Simulation summary

When CrBiO3 (Pm-3m) is calculated with TASK (remark: not the ground state), the density of states within about 0.2 eV of the Fermi level is 0.024 states/eV per atom, the spin polarisation near the Fermi level is 98.92 % and the largest spin moment on one atom is 2.893 μB. As measured, CrBiO3 (C2/c) has an ordered moment of 2.55 μB (for Cr, by neutron diffraction).

When orthorhombic intermetallic LaPdZn (No. 62) (-1% uniaxial strain along [001]) is calculated with r2SCAN, the longest distance from Zn to its first shell of neighbours is 2.751 Å and the mean transverse strain is 0.434 %.

We ran r2SCAN on tetragonal Hf4CO (No. 109) and found that its lattice constant a is 7.593 Å, its lattice constant c is 6.556 Å, its density is 13.04 g/cm³ and its mean distance to the nearest neighbour is 2.235 Å.

We ran r2SCAN+rVV10 on rhombohedral In4AlP4As (No. 160) (+2% biaxial strain in the (11-20) plane) and found that its calculated smallest direct gap is 0.606 eV.